Simulation summary

OsMn (P4/mmm, No. 123) by GGA-PBEsol => heat of formation 0.04 eV/atom
chalcostibite-type CuSbSe2 by r²SCAN+D4 => net spin moment 0.00 μ_B/atom
AlSb (F-43m), start: r²SCAN by G0W0@r²SCAN => lowest direct QP gap from one-shot GW starting from r2SCAN 2.54 eV, difference between the direct and fundamental band gaps (G0W0 from r2SCAN) 0.55 eV [measured: smallest direct gap = 2.2 eV (zincblende, 300 K)]
GaSnO4B (Pnma, No. 62) by HSE => calculated direct gap E_g^dir 3.93 eV
RbGaSb2 (P21/m) by r²SCAN+rVV10 => density ρ 4.78 g cm⁻³, cohesive energy (E_coh) 2.70 eV/atom
YThS2 (R-3m), wavelength: 633, thickness: 10 by GGA-PBEsol => metric chroma (C*) 28, solar absorptance α_s (flat surface) 30 %, T_vis (daylight, 10 nm thick film) 60 %, spectral bandwidth of optical hyperbolicity 0.00 eV, reflectance difference between polarizations at 633 nm 13 points, ⟨σ_abs⟩/V over the 400–700 nm band for a small sphere in H₂O 43.1 μm² per μm³
KNa2S (P-3m1) by GGA-PBEsol => ρ(300 K) 17.4 μΩ-cm
SrTiB2O6 (R-3, No. 148) by HSE => calculated VBM–CBM gap 4.88 eV
Ca5Sn2As6 (Pbam) by HSE => calculated VBM–CBM gap 0.53 eV
Bi2S3 (P-3m1, No. 164), temperature: 300, bands: hse06, carriers: electrons, doping: 19 by r²SCAN's bands fitted to HSE06's (with spin-orbit coupling) => HSE06+SOC band gap of the bands used 0.76 eV
CuLaTeSe (P3m1, No. 156) by r²SCAN => heat of formation -1.33 eV/atom
AlAsO4 (Cmmm, No. 65) by GGA-PBE => volume per atom 9.3 Å3/atom [measured: AlAsO4 (P3121): volume = 13.63 Å³/atom (293 K, diffraction)]
GaNb2C MAX phase (P63/mmc, No. 194) by phonons alone in PBEsol, at 300 K => electron λ_mfp(300 K) 6.7 nm
SrGeH (Cmcm) by r²SCAN => lowest principal value of ρ_e-ph at room temperature from the r2SCAN functional 23.28 μΩ-cm, ratio of the largest to the smallest principal resistivity calculated with r2SCAN 4.2, phonon-limited resistivity at 77 K from the Ziman formula (r2SCAN) 9.01 μΩ-cm, phonon-limited temperature coefficient of resistivity α (300 K) 0.359 % per K, τ_Drude (300 K, r2SCAN) 8.1 fs, Drude plasma frequency calculated with r2SCAN 3.63 eV
HfSrO3 (P4/mbm, No. 127) by r²SCAN => pressure coefficient dν/dP of the highest optical mode at Γ 5.78 cm⁻¹ per GPa, mode Grüneisen parameter of the highest-frequency zone-center phonon 1.18, pressure derivative of the highest Raman-active phonon frequency 7.07 cm⁻¹ per GPa, smallest zone-centre mode Grüneisen parameter γ_i (ω > 50 cm⁻¹) 0.07, bulk modulus under hydrostatic pressure 163 GPa, maximum phonon frequency ω_max at the Gamma point (no NAC) 797 cm⁻¹
Sn3Cd3La2O12 (P1, No. 1) by r²SCAN => heat of formation -2.14 eV/atom